{"compound": "Co2CuIn2", "space_group": "I4/mmm, tetragonal", "method": "PET-OMat-S (machine-learned potential)", "mean atomic volume [Å³/atom]": 15.3}
{"compound": "Ga2AlP3", "space_group": "Cm, monoclinic", "system": "-1% biaxial strain in the (010) plane", "method": "PET-OMAD-S (machine-learned potential)", "mean atomic volume [Å³/atom]": 20.0}
{"compound": "Nb7C2N5", "space_group": "Immm, orthorhombic", "system": "-2% biaxial strain in the (010) plane", "method": "PET-OMAD-S (machine-learned potential)", "mean atomic volume [Å³/atom]": 10.4}
{"compound": "InAgSe2", "space_group": "P-421m", "method": "PET-OMat-S+D3(BJ) (machine-learned potential)", "mean atomic volume [Å³/atom]": 23.2, "lab value": "InAgSe2 (I-42d): volume 27.27 Å³/atom (diffraction)"}
{"compound": "Mo3S4Te2", "space_group": "P3m1, trigonal", "system": "-3% biaxial strain in the (0001) plane", "method": "vdW-DF3-opt2", "mean atomic volume [Å³/atom]": 19.7}
{"compound": "RbIrS2", "space_group": "P-3m1, trigonal", "method": "r2SCAN+D3(BJ)", "mean atomic volume [Å³/atom]": 21.1}
{"compound": "CaSnTeO6", "space_group": "P312, trigonal", "system": "+1% uniaxial strain along [1-100]", "method": "hybrid DFT (HSE06)", "mean atomic volume [Å³/atom]": 13.5}
{"compound": "Rh4CuZnGa2", "space_group": "P4/mmm, tetragonal", "system": "P4/mmm order with 67% unlike pairs", "method": "DFT (r2SCAN)", "mean atomic volume [Å³/atom]": 13.3}
{"compound": "Ta2Co", "space_group": "I4/mcm", "system": "+1.5% uniaxial strain along [110]", "method": "DFT (PBEsol)", "mean atomic volume [Å³/atom]": 15.1, "lab value": "unstrained Ta2Co (I4/mcm): volume 15.49 Å³/atom (diffraction)"}
{"compound": "Mg2Sc3MnS8", "space_group": "R-3m, rhombohedral", "method": "PET-OMat-S (machine-learned potential)", "mean atomic volume [Å³/atom]": 21.3}
{"compound": "CuNiSbS3", "space_group": "P212121, orthorhombic", "system": "+0.5% biaxial strain in the (001) plane", "method": "DFT (r2SCAN)", "mean atomic volume [Å³/atom]": 18.8}
{"compound": "V5Ru3", "space_group": "P4/mmm, tetragonal", "system": "+2.25% biaxial strain in the (001) plane", "method": "rVV10", "mean atomic volume [Å³/atom]": 14.0}